Computed values

crystal & space group & experiment & functional & remark & formation energy [eV/atom] \\
\hline
BiScO4 & P2/c & - & r²SCAN & - & -2.14 \\
L12 AuPd3 & Pm-3m & - & HSE & - & -0.08 \\
In2BaTe4 & P4/nbm & - & PBEsol+D3(BJ) & doubtful: it includes the strain energy of another functional's geometry & -0.66 \\
Ti2ZrScSb2 & I4mm & - & GGA-PBEsol & - & -0.73 \\
Ga2AlAsP4 & Amm2 & - & MACE-MPA-0 (machine-learned potential) & - & -0.24 \\
Rb2SnCl6 & P-3m1 & Rb2SnCl6 (Fm-3m): formation enthalpy = -1529 kJ/mol (powder, 298 K, solution calorimetry) & PET-OMat-S (machine-learned potential) & - & -1.65 \\
Ba3SSe2 & P-3m1 & - & r²SCAN & - & -2.40 \\
Sn7S3Se4 & R3m & - & LDA & - & -0.43 \\
Al3GaAs3P & Pmm2 & - & r²SCAN & - & -0.61 \\
Na2LiPSe4 & I-4 & - & r²SCAN & - & -0.90 \\
NaLi2Se3S6 & Imm2 & - & HSE & - & -0.40 \\
Rb2TeO4 & I4/mmm & - & LDA & - & -1.72 \\
calcium metavanadate & C2/m & formation enthalpy = -2329.3 kJ/mol, or -2.6824 eV/atom (single crystal, 298 K) & AM05 & - & -2.75 \\
SnLaAl & P63/mmc & - & GGA-PBEsol & - & -0.62 \\
Co4Mg3Si4 & I-43m & - & LDA & doubtful: it includes the strain energy of another functional's geometry & -0.46 \\
CdHgZnSe3 & Cm & - & GGA-PBEsol & - & -0.47 \\
HgCdSeTe & P3m1 & - & r²SCAN & - & -0.42 \\
WC-type zirconium monosulfide & - & - & TM & - & -1.82 \\
Na3SeO4H & P-43m & - & LDA & - & -1.16 \\
TiNb2Mo5 & I4/mmm & - & HSE & - & -0.09 \\
defect chalcopyrite CdAl2S4 & I-4 & - & RPA@r²SCAN & - & -1.30 \\
Zn4Mg3Te7 & R3m & - & PET-OMat-S (machine-learned potential) & - & -0.64 \\
CaAg2SeTe & P3m1 & - & r²SCAN & - & -0.89 \\
HfScSb & P4/nmm & - & GGA-PBEsol & - & -0.72 \\
ordered Hf0.25Ti0.75 & P4/mmm & - & r²SCAN+SOC & - & 0.09 \\
TaLiO2 & P63/mmc & - & r²SCAN+D3(BJ) & - & -2.63 \\
ordered Mg0.5Zn0.5Ga3 & P4/mmm & - & BLYP & doubtful: it includes the strain energy of another functional's geometry & 0.10 \\
Na3Fr2I5 & C2/m & - & HSE & - & -1.54 \\
Al4V2Hf & I4/mmm & - & r²SCAN & - & -0.40 \\
ZnFeRuY2 & Imm2 & - & TM & doubtful: it includes the strain energy of another functional's geometry & -0.16 \\
ScCsC2S6 & R-3 & - & r²SCAN & - & -0.60 \\
Sc3PtGa2Al3 & P-62m & - & N12 & - & -0.90 \\